At the GGA-PBEsol level, TaNi6In in P-6m2, #187 shows a calculated energy band gap of 0.00 eV.

According to HSE, delafossite PdCoO2 in R-3m, #166 (at 7.5 GPa) has a calculated energy band gap of 0.00 eV. Experimentally, PdCoO2 (R-3m) at ambient pressure has a band gap of 0 eV (a metal, no gap).

At the HSE level, cubic CdF2 (-2.25% uniaxial strain along [111], other dimensions held) shows a calculated energy band gap of 5.24 eV. As measured, unstrained CdF2 (Fm-3m) has a band gap of 8.0 eV (approximate value).

According to GW (G0W0 from PBE), Sr2NCl in P63/mmc has a calculated energy band gap of 2.94 eV.

According to HSE06+D3(BJ), InGaTe3 in Cmc2_1, #36 (+1.5% uniaxial strain along [100]) has a calculated energy band gap of 0.94 eV.

At the WC level, Ta2ZrV2N5 in P3m1 (on the lattice of Ta2NbV2N5) shows a calculated energy band gap of 0.00 eV.

According to HSE06+D3(BJ), MgSc2Se4 in R-3m, #166 has a calculated energy band gap of 2.34 eV. When MgSc2Se4 (Fd-3m) is measured, the band gap is 2.3 eV (powder, optical absorption).

At the HISS level, BaZnGa in C2/m, #12 (remark: doubtful: it relaxed to a cell whose proportions differ from the given one's by over 8%) shows a calculated energy band gap of 0.00 eV.

According to HISS+SOC, Sc2GaN3 in Cmcm has a calculated energy band gap of 2.34 eV.

At the optB88-vdW level, Cs3RbAu2P2 in Pm, #6 (-3% biaxial strain in the (001) plane) shows a calculated energy band gap of 0.73 eV.

According to HSE06+D3, HRhS2 in Pmn2_1, #31 has a calculated energy band gap of 1.48 eV.

At the PBEsol+D3(BJ) level, zinc-blende CdTe in F-43m (+1.12% shear strain between [001] and [110]) shows a calculated energy band gap of 0.75 eV. Measurements on unstrained CdTe (sphalerite, F-43m) find a band gap of 1.5 eV (at Γ).

At the M06-HF level, Pb3SSe2 in P-3m1, #164 shows a calculated energy band gap of 5.51 eV.

At the optB86b-vdW level, Ba3In2Zn in P4/mmm, #123 (on the lattice of Ba3Mg2Zn) shows a calculated energy band gap of 0.00 eV.

According to HSE, NaFeO6Br in P312, #149 has a calculated energy band gap of 2.85 eV.

At the vdW-DF-cx level, Rb2AuBr in Fm-3m (on the lattice of Cs2AuBr) shows a calculated energy band gap of 3.14 eV.

According to RS-DDH, Ar in Pm-3n, #223 (at 6 GPa) has a calculated energy band gap of 13.34 eV. Measurements on Ar (solid, Fm-3m) at ambient pressure find a band gap of 14.16 eV (4.2 K, exciton absorption series limit).

According to PBEsol0, wurtzite CdS (-1% uniaxial strain along [1-100]) has a calculated energy band gap of 2.44 eV. In experiments on unstrained CdS (P63mc), the band gap is 2.45 eV (298 K).

At the PBE0 level, BaSrMo2O8 in I-4m2, #119 shows a calculated energy band gap of 6.17 eV. Experimentally, BaSrMo2O8 (alloy, I41/a) has a band gap of 4.71 eV (nanostructure, UV-visible absorption).

According to DFT-LDA, Cs2Na2HgAs2 in R-3m, #166 has a calculated energy band gap of 0.79 eV.

At the HSE level, Tl2HgSiSe4 in I-42m (at 0.5 GPa) shows a calculated energy band gap of 1.41 eV.

According to HSE, SrBiPO6 in P312, #149 (on the lattice of BaBiPO6) has a calculated energy band gap of 2.87 eV.

At the HSE level, SnGePb6 in P3m1 shows a calculated energy band gap of 0.00 eV.

At the r2SCAN+D3(BJ)-ATM level, CdHg2Te3 in Cmc2_1, #36 (remark: doubtful: the gap is so narrow that the bands may be crossed or inverted) shows a calculated energy band gap of 0.13 eV.

At the r2SCAN+D3(BJ)-ATM level, BaMgOS in P63mc (on the lattice of BaCdOS) shows a calculated energy band gap of 3.74 eV.

At the HSE level, La3Sb2S in P-3m1, #164 shows a calculated energy band gap of 0.00 eV.

At the N12-SX level, PbSnSSe in C2/m, #12 shows a calculated energy band gap of 0.40 eV.

According to HSEsol, Cs2VI3F in Immm has a calculated energy band gap of 2.62 eV.

According to HISS, In3P2Sb in Imm2 (on the lattice of In3P2As) has a calculated energy band gap of 1.33 eV.

According to HSE, ZrSi2-type HfSi2 (+0.5% biaxial strain in the (010) plane) has a calculated energy band gap of 0.00 eV. In experiments on unstrained HfSi2 (Cmcm), the band gap is 0 eV (metallic, no gap).

At the HSE level, BaMg5P4 in P-3m1, #164 (+1.5% uniaxial strain along [1-100]) shows a calculated energy band gap of 1.49 eV.

At the GW (G0W0 from HSE06) level, Al3InS6 in R3, #146 (on the lattice of Sc3InS6) shows a calculated energy band gap of 2.19 eV.